First-principles data

Calculations on a (010)-oriented surface of ordered Ga0.5Al0.5As0.5Sb0.5 (Cm) (d_slab = 8.4 Å) with DFT (PBE) yield an ionization potential of 4.93 eV.
Calculations on the (11-20) surface of Zn2SSe (P3m1) (9.9 Å film) with r2SCAN meta-GGA yield an ionization potential of 6.16 eV.
Calculations on a (001)-oriented surface of ordered InP0.5As0.5 (P2_13) (d_slab = 11.1 Å) with DFT (PBE) yield an ionization potential of 4.91 eV.
With PBE+D3(BJ), we obtain for a (100)-oriented surface of Cd2ZnS2Se (Imm2) (d_slab = 4.1 Å) an ionization potential of 5.84 eV.
Calculations on a (100)-oriented surface of Ga5NP3As (Imm2) (d_slab = 3.8 Å) with r2SCAN meta-GGA yield an ionization potential of 5.22 eV.
Calculations on a (0001)-oriented surface of quartz (silicon dioxide) (P3_221) (d_slab = 9.1 Å) with HSE06@PBE yield an ionization potential of 9.73 eV. Measurements on SiO2 (amorphous) find an ionisation energy of 9.4 eV.
Calculations on a (001)-oriented surface of rutile germanium oxide (P4_2/mnm) (d_slab = 8.7 Å) with DFT (PBE) yield an ionization potential of 7.02 eV.
Calculations on a (001)-oriented surface of scheelite-type calcium selenate (d_slab = 5.8 Å) with DFT (PBE) yield an ionization potential of 7.56 eV.
With r2SCAN meta-GGA, we obtain for a 2D sheet of GeTiO3 an ionization potential of 6.04 eV.
With r2SCAN+D3(BJ), we obtain for a 2D sheet of ordered SnS0.5SeTe0.5 (Pm) (2-layer stack) (remark: doubtful) an ionization potential of 5.73 eV.
With r2SCAN meta-GGA, we obtain for the (100) surface of TaNbO5 (Pmn21) (9.6 Å film) an ionization potential of 6.52 eV.
Calculations on a 2D sheet of rhombohedral germanium monoselenide (R3m) (layer number N = 1) with DFT (PBEsol) (remark: doubtful) yield an ionization potential of 6.09 eV. When GeSe (orthorhombic (GeS-type, Pnma)) is measured, the ionisation energy is 5.47 eV (photoemission).